Cd15SnTe16 (I-43m, no. 217) by DFT-r2SCAN -> volume 35.9 Å³ per atom
ZnSiF6 (R-3), (01-12) surface by HSE06, as a correction to r²SCAN+rVV10 -> ionisation energy by HSE06 11.86 eV, electron affinity by HSE06 at the most stable face 3.24 eV
LiZn2InS4 (100) surface (I-4, no. 82) by r²SCAN+rVV10 -> surface energy 1.11 J/m²
Na2Nb4O11 (R-3c, no. 167) by DFT-HSE06 -> calculated least direct gap 4.35 eV [expt.: Na2Nb4O11 (C2/c): band gap 3.6 eV (powder)]
CaNiSi2O6 clinopyroxene by DFT-r2SCAN -> density 3.82 g/cm³, energy above competing phases -10 meV/atom, cohesive energy 6.10 eV/atom
ZrPtSi (110) surface (F-43m, no. 216) by DFT-r2SCAN -> surface energy 2.15 J/m²
HgBeS2 (I-42d) by r²SCAN+rVV10 -> energy of formation -0.70 eV per atom
Cu2CdSiS4 (010) surface (Pmn21, no. 31) by DFT-r2SCAN -> ionization potential 5.29 eV
Na3Ga(PO4)2 (P-1, no. 2) by DFT-r2SCAN -> volume 12.1 Å³ per atom [expt.: volume 12.20 Å³/atom (293 K, diffraction)]
Sr3SbBr3 (I4132, no. 214) by DFT-HSE06 -> calculated band gap 2.27 eV
Fe2AlB2 MAB phase by DFT-r2SCAN -> density 5.88 g/cm³, energy above competing phases 5 meV/atom, cohesive energy 5.37 eV/atom, states at Fermi level 0.13 per eV per atom
InSe (P-3m1, no. 164) by DFT-HSE06 -> calculated band gap 0.99 eV [expt.: InSe (phase not stated): band gap 1.2 eV (approximate)]
NiW2O6 (P42/mnm, no. 136) by DFT-r2SCAN -> volume 10.7 Å³ per atom
In3Ga4O9(AsO4) (R-3, no. 148) by r²SCAN+rVV10 -> energy of formation -1.85 eV per atom
Sr4BeSb2Te2 (P42/mmc, no. 131) by r²SCAN+rVV10 -> net moment 0.00 μB per atom
TiGaSb (P4/nmm, no. 129) by DFT-r2SCAN -> energy of formation -0.34 eV per atom